compound, space group, case, method, result, lab value
In1 Pt2 Sb1, P-3m1, -, r2SCAN, electrical resistivity of a square nanowire 8 nm wide at 300 K (r2SCAN) 19.8 uOhm cm, -
Cd1 Se2 Zn1, P3m1, -, HSE06, calculated VBM–CBM gap 1.6 eV, "Cd1 Se2 Zn1 (alloy, F-43m): band gap = 2.1 eV (experimental value quoted from Adachi's 2009 compilation)"
Ge1 Ru2 Ta1, Fm-3m, -, PBEsol, calculated VBM–CBM gap 0.0 eV, -
O4 Sb1 V1, Cc, gap: G0W0, the Bethe-Salpeter equation (on r2SCAN's bands), Eb^BSE (lowest singlet exciton) 0.327 eV; splitting between the lowest singlet exciton and the first bright exciton 0.000 meV; splitting between the lowest singlet and the first non-dark singlet 0.000 meV; total oscillator strength per unit volume of the lowest-energy bright exciton 0.23 per nm³; polarization-maximized oscillator strength of the lowest bright excitonic transition 0.7 per nm³; exciton singlet–triplet splitting 100.8 meV, -
Ca1 Se2 Sn1, R-3m, -, HSE06, Heyd–Scuseria–Ernzerhof (HSE06) energy gap Eg 1.44 eV, -
P2 Rb1 Sb1 Se6, P2_1, -, r2SCAN, magnetic moment per atom 0.0 Bohr magnetons per atom, -
Ba5Hf3Sb2O15, Cmcm, -, r2SCAN, magnetic moment per atom 0.0 Bohr magnetons per atom, -
Al1 Ca2 Ga1 Si2, Imm2, -, r2SCAN+rVV10, magnetic moment per atom 0.0 Bohr magnetons per atom, -